Calculated properties

compound & space group & lab value & functional & remark & incompressibility [GPa] \\
\hline
TiWC & P3m1 & - & PET-OMat-S (machine-learned potential) & - & 223 \\
alpha-PbO2-type TiO2 & - & bulk modulus 206 GPa (quasi-hydrostatic compression in a laser-heated diamond anvil cell) & PBEsol & - & 223 \\
orthorhombic W2MoO9 & Cmmm & - & SevenNet-l3i5 (machine-learned potential) & - & 157 \\
tetragonal VW2Ge3Si3 & I4mm & - & PET-OMat-S (machine-learned potential) & - & 175 \\
monoclinic Ga5AlN6 & Cm & - & GFN1-xTB (tight binding) & - & 98 \\
RuMn3O8 & Pm & - & MACE-MPA-0 (machine-learned potential) & not the ground state & 89 \\
TiNbB4 & P6/mmm & - & r²SCAN & - & 278 \\
orthorhombic ordered Ba0.5Sr0.5Zr0.5Ti0.5O3 & Pmm2 & - & LDA & - & 163 \\
Ag2TaNbO6 & P4/m & - & PBE & - & 166 \\
monoclinic ordered AgIn0.5Ga0.5O2 & P2/m & - & r2SCAN+D4 & - & 144 \\
cubic TcN & Pm-3m & - & PBE & - & 327 \\
orthorhombic MnFe2Co2 & Fmmm & - & MEAM (force field) & doubtful: it relaxed to a cell whose proportions differ from the given one's by over 8% & 187 \\
monoclinic FePtNi2 & C2/m & - & MACE-MPA-0 (machine-learned potential) & - & 199 \\
cubic CdSc2O4 & Fd-3m & - & MACE-MPA-0 (machine-learned potential) & - & 132 \\
tetragonal AlCu & P4/mmm & - & PET-OMAD-S (machine-learned potential) & - & 117 \\
Rb2WCl6 & Fm-3m & - & SevenNet-l3i5 (machine-learned potential) & - & 11 \\
rhombohedral ordered CsCl0.5I0.5 & R-3m & - & LDA & - & 16 \\
orthorhombic Al3AsSb2 & Imm2 & - & revPBE & - & 53 \\
tetragonal Mn2FeZnC & P4/mmm & - & MACE-MPA-0 (machine-learned potential) & - & 159 \\
AlSb & - & bulk modulus 58.2 GPa (zincblende) & PET-OMat-S (machine-learned potential) & - & 49 \\
rhombohedral ordered AlAs0.5P0.5 & R3m & - & PBEsol & - & 79 \\
Zn2SbI & P3m1 & - & LDA & - & 35 \\
monoclinic PdMnTe2Se2 & P2/m & - & PET-OMat-S (machine-learned potential) & - & 34 \\
rock-salt InSe & Fm-3m & bulk modulus 51.2 GPa (rock-salt, high-pressure phase, equation of state extrapolated to zero pressure, powder XRD) & LDA & - & 65 \\
tetragonal LiCuS & P-42m & - & PET-OMat-S (machine-learned potential) & - & 70 \\
cubic MoO3 & Pm-3m & - & r²SCAN & - & 231 \\
tetragonal In3AsSb2 & I-4m2 & - & PET-OMAD-S (machine-learned potential) & - & 46 \\
Al7P3As2Sb2 & R3m & - & PBEsol & - & 70 \\
CoAg3 & Pmmm & - & EAM (force field) & - & 122 \\
rhombohedral ordered Mg0.5Cd0.5Te & R3m & - & SevenNet-0+D3(BJ) (machine-learned potential) & - & 39 \\
trigonal ordered Ge0.25Si0.75C & P3m1 & - & GFN1-xTB (tight binding) & - & 194 \\
rhombohedral MgAg & R-3m & MgAg (beta', Pm-3m): bulk modulus 64.8 GPa (single crystal, 350 K, from single-crystal elastic constants) & SevenNet-0 (machine-learned potential) & - & 54 \\